DFT results

crystal  space group  system  theory  remark  volume per atom [Å3/atom]  expt.
BaZrAs2O8  C2/m, #12  -  SevenNet-l3i5+D3(BJ) (machine-learned potential)  -  16.3  -
Li2BaCaAs2  P-3m1, #164  -  HSE06  -  23.6  -
LaCuOTe  P4/nmm  -  GGA-PBEsol  -  19.6  -
TiMoGe  Pmmn, #59  -  r²SCAN  -  15.9  -
Ba2Ca2ZnCdS6  Amm2, #38  -  mBEEF  -  26.3  -
TaNi2Al3  P4/mmm, #123  -  r²SCAN  -  13.3  -
ordered Sc0.875In0.125N  I4/mmm, #139  -  SevenNet-l3i5+D3(BJ) (machine-learned potential)  -  11.4  -
Pb4CdSe2Te3  R3m, #160  -  r²SCAN-L  -  31.4  -
Ta5Al  Cmmm, #65  -  r²SCAN-L  -  17.8  -
TaFe2Ni  P4/mmm, #123  at 2.5 GPa  AM05  -  11.8  -
Zn2Cd3S2Te3  Imm2, #44  -  PET-MAD-S 1.6+D3(BJ) (machine-learned potential)  -  27.8  -
cubic AlN  F-43m, #216  -2% uniaxial strain along [110]  HSE06  -  10.3  unstrained AlN (P63mc): volume = 10.43 Å³/atom (diffraction)
Zr8AgAuIn2  C2/m, #12  +3% biaxial strain in the (001) plane  PET-MAD-S 1.6 (machine-learned potential)  -  21.9  -
InAl2B2N5  Imm2, #44  -3% uniaxial strain along [001]  r²SCAN  -  9.1  -
Ti2TaAl3  Pmmm, #47  -  EAM (force field)  doubtful: it relaxed to a cell whose proportions differ from the given one's by over 8%  17.6  -
Ga3AlP4  Cm  -  GGA-PBEsol  -  20.4  -